| Crystal | Space group | Case | Method | Remark | Result | expt. |
|---|---|---|---|---|---|---|
| cubic ruthenium diselenide | - | - | r²SCAN | - | lattice constant a 5.971 Å | a = 5.933 Å (pyrite) |
| Mg2Zn2STe3 | #6 | neutral Te vacancy defect (site 2 of 3), supercell size: 32 atoms, reference: pure elements | r2SCAN+D3(BJ)-ATM | doubtful: it includes the strain energy of another functional's geometry | formation energy 3.6 eV | - |
| Co2Pt | #164 | Cu incorporated on the Pt sublattice, 11.1% Cu doping | LDA | - | density of states within about 0.4 eV of the Fermi level 1.059 states/eV per atom; spin polarisation near the Fermi level -48.82 %; net spin moment of the cell 32.48 μB; largest spin moment on one atom 1.734 μB | - |
| Cu2CdGeS4 | I-42m | (100) surface, 13.6 Å film | HSE12s | - | calculated smallest direct gap 1.709 eV | bulk Cu2CdGeS4 (Pmn21): band gap = 2.04 eV (powder, external quantum efficiency edge) |
| YScSn | P4/nmm | - | GGA-PBEsol | - | elastic constant C33 160.4 GPa; elastic constant C44 37.08 GPa; Poisson's ratio (Hill average) 0.262; longitudinal speed of sound in a polycrystal 4.731 km/s; transverse speed of sound in a polycrystal 2.688 km/s; elastic Debye temperature 302.0 K | - |
| La2CuSi | R3m | - | LDA | doubtful: it includes the strain energy of another functional's geometry | formation energy -0.4 eV per atom | - |
| ZrTiGe | #139 | - | PET-OMat-S (machine-learned potential) | - | formation energy -0.7 eV per atom | - |
| PtNi3 | #166 | (10-10) face, 6.0 Å slab | BEEF-vdW | - | density of states within about 0.2 eV of the Fermi level 1.660 states/eV per atom; spin polarisation near the Fermi level -73.99 %; largest spin moment on one atom 0.846 μB | - |
| YCo2SiP | #107 | S incorporated on the P sublattice, 1 out of 5 | MS-B86bl | - | density of states within about 0.4 eV of the Fermi level 0.504 states/eV per atom; spin polarisation near the Fermi level 28.47 %; net spin moment of the cell 5.351 μB; largest spin moment on one atom 0.615 μB | - |
| Tl2ZrBr6 | C2/m | - | LAK | - | hole mass (harmonic mean over directions) 1.605 m_e | - |
| Sr2Cu2HfSe5 | C2/m | (010) surface, 8.0 Å film | r²SCAN | - | ionization energy 4.7 eV | - |
| Y6FeTe2 | P-62m | - | r2SCAN+rVV10 | - | density of states within about 0.4 eV of the Fermi level 0.831 states/eV per atom; spin polarisation near the Fermi level 5.69 %; largest spin moment on one atom 2.621 μB | - |
| MgZr2Ti | #123 | (110) face, 6.4 Å slab | MACE-MPA-0 (machine-learned potential) | - | surface energy 1.3 J/m² | - |
| Sr4Sn4O11 | #6 | - | PBE0 | doubtful | calculated widest gap near the Fermi level 1.378 eV | - |
| Y2AgGa9 | #123 | neutral Ga vacancy defect (site 3 of 4), supercell size: 24 atoms, reference: pure elements | r2SCAN+rVV10+SOC | doubtful: it includes the strain energy of another functional's geometry | formation energy 0.7 eV | - |
| SrLaGa2 | #11 | - | HSE12s | - | calculated band gap 0.0 eV | - |
| Ta11W | Cmmm | - | HSE | doubtful: it includes the strain energy of another functional's geometry | formation energy 0.0 eV per atom | - |
| Rh2NiAl | Fm-3m | (110) surface, 4.2 Å film | HISS | - | work function 4.6 eV | - |
| CrB-type scandium monosilicide | - | Bi incorporated on the Sc sublattice, 25% Bi doping | r²SCAN | - | density of states within about 0.4 eV of the Fermi level 0.472 states/eV per atom | - |
| Y3Au4Ga2 | #12 | (010) face, 6.8 Å slab | GGA-PBEsol | - | density of states within about 0.2 eV of the Fermi level 0.588 states/eV per atom | - |
| Rh5Sn | #12 | (010) face, 7.8 Å slab | vdW-DF-cx | - | calculated band gap 0.0 eV | - |
| Mg2Rh2Si | P4/mbm | neutral Mg-on-Si antisite, 40-atom cell | GGA-PBEsol | - | density of states within about 0.4 eV of the Fermi level 0.366 states/eV per atom | - |
| Mo4Co3Ir | Pmm2 | - | r²SCAN | - | density 11.76 g/cm³; mean distance to the nearest neighbour 2.609 Å; mean distance from Ir to its 12 nearest neighbours 2.669 Å; mean distance from Co to its 12 nearest neighbours 2.651 Å | - |
| V3W2Al | #123 | (101) face, 11.7 Å slab | HSE | doubtful: it includes the strain energy of another functional's geometry | surface energy 3.2 J/m² | - |
| W2SSe3 | P3m1 | neutral W vacancy (site 1 of 4), 48-atom cell, from the pure elements | LDA | doubtful: it includes the strain energy of another functional's geometry | formation energy 5.0 eV | - |
| Li4Ba2SrCaP4 | #12 | - | SevenNet-0 (machine-learned potential) | - | volume 23 Å³ per atom | - |
| Mg2Rh5NiB2 | #127 | neutral Mg vacancy defect, 40-site supercell | PBEsol+DMFT | - | largest lasting moment of a d shell in the paramagnet 0.650 μB; largest instantaneous moment of a d shell 1.191 μB | - |
| scandium monotelluride | #194 | (11-20) face, 10.2 Å slab | GGA-PBEsol | - | work function 3.4 eV | - |
| SnHg3Se4 | #121 | Cu incorporated on the Sn sublattice, 1 out of 4 | GGA-PBEsol | - | substitution energy -0.4 eV | - |
| ZrNb2CN2 | #164 | Hf incorporated on the Zr sublattice, 1 out of 4 | optB86b-vdW | doubtful: it includes the strain energy of another functional's geometry | substitution energy -0.1 eV | - |
| Sc2Cu4Ni2Ge | #12 | - | LDA | doubtful: it includes the strain energy of another functional's geometry | energy of mixing from Sc2Ni6Ge and Sc2Cu6Ge in the C2/m structure -18.22 meV/atom | - |
| Au2AgIn2Sn | P-4m2 | Pd substituting for Sn, 1 in 4 | vdW-DF2 | doubtful: it includes the strain energy of another functional's geometry | substitution energy -0.1 eV | - |